Computed values

We ran LDA on Mo2 Re1(001) in Fmmm (13.2 Å film) (remark: doubtful: it includes the strain energy of another functional's geometry) and found that its γ_surf is 3.38 J m⁻².
When MnP-type PtSi(001) (11.9 Å film) is calculated with PET-OMAD-S (machine-learned potential), the γ_surf is 1.68 J m⁻².
We ran HSE06@PBE on the (001) face of paratellurite (TeO2) (7.4 Å film) and found that its CBM depth below vacuum is 2.46 eV.
When S3 Se1 Zn4 in Pm is calculated with PBEsol, the cell length a is 6.286 Å, the b is 3.828 Å, the c is 6.633 Å and the angle between the a and c axes of the conventional cell is 90.02 deg.
When K substituting for Sr in SrAl2Si2 in P-3m1 (1 in 6) is calculated with SevenNet-0 (machine-learned potential), the substitution energy E_sub is 1.25 eV.
When Ce1 Cu1 Sb2 in P4/nmm is calculated with PET-OMat-S (machine-learned potential), the formation energy per atom is -0.65 eV/atom.
When the (100) surface of GaAl5 in C2/m (6.0 Å film) is calculated with PBEsol, the average nearest-neighbor distance is 2.798 Å, the separation of the film's two opposite outermost atomic planes is 4.205 Å and the min. internuclear distance is 2.794 Å.
When the neutral H interstitial (H_i) in Hf3 O8 Ti1 in I-42m (24-atom cell, from the pure elements) is calculated with LDA (remark: doubtful: it includes the strain energy of another functional's geometry), the E_form is 1.49 eV.
We ran PBEsol on Al2CS in R3m (remark: without LO-TO splitting) and found that its maximum zone-center phonon frequency (no LO-TO splitting) is 731 cm⁻¹.
When Ca1 Nb4 O16 Sr1 Zr2 in C2 is calculated with rSCAN (remark: doubtful: it includes the strain energy of another functional's geometry), the formation energy per atom is -3.28 eV/atom.
Measurements on CdI2 (P3m1) find a volume of 35.47 Å³/atom (diffraction). We ran r²SCAN+D3(BJ) on 4H-CdI2 in P63mc and found that its average volume per atom is 36.2 A^3/atom.
When P incorporated on the C sublattice (P_C) (next to 3 Nb and 3 Ti) in C4 Nb1 Ti3 in R-3m (25% P) is calculated with PBE, the density of states within about 0.4 eV of the Fermi energy is 0.345 states/eV per atom.
When Ni2GaAs in Pmc21 is calculated with PBEsol, the bulk elastic modulus is 147 GPa.
We ran PBE on Cd2 Mg1 O6 Zn3(10-10) in P31m (5.1 Å film) and found that its calculated Eg^dir is 1.440 eV.
When Hg1 S2 Zn1(11-20) in P3m1 (8.0 Å film) is calculated with HSE06@PBE, the CBM depth below vacuum is 4.25 eV.
Measurements on FeCu (alloy, Fm-3m) find a saturation moment per atom of 1.162 μB (0 K, saturation magnetization). We ran RPBE on FeCu in P4/mmm and found that its net spin moment is 1.27 μB/atom.
We ran PBE on Al2 Ga1 In1 O6 in Cm and found that its electron effective mass is 0.29 m₀.
When F4 Ge1 Sn1 in C2221 is calculated with PBE, the average distance d_avg from Ge to the 4 nearest atoms is 2.070 Å.
We ran LDA on Ni2 Pd1(101) in I4/mmm (10.3 Å film) and found that its work function Φ is 4.75 eV.
When Ag1 Hg2 In1 Y4(11-20) in R-3m (5.2 Å film) is calculated with r2SCAN, the average nearest-neighbor distance is 3.038 Å, the separation of the film's two opposite outermost atomic planes is 3.036 Å and the min. internuclear distance is 2.945 Å.
When EuGe2-type CaSi2(11-20) in P-3m1 (15.5 Å film) is calculated with r2SCAN, the work function Φ is 4.01 eV.
We ran PBE on Pb4 Se5 Sn1(100) in I4/mmm (8.6 Å film) and found that its VBM depth below vacuum is 4.50 eV.
When B1 YBi(001) (9.4 Å film) is calculated with WC (remark: doubtful: it includes the strain energy of another functional's geometry), the γ_surf is 0.60 J m⁻².
We ran PBEsol on a neutral P vacancy (next to 4 In) in In4AlP3As2 in Cm (30-atom cell) and found that its calculated occupied-unoccupied gap is 0.000 eV.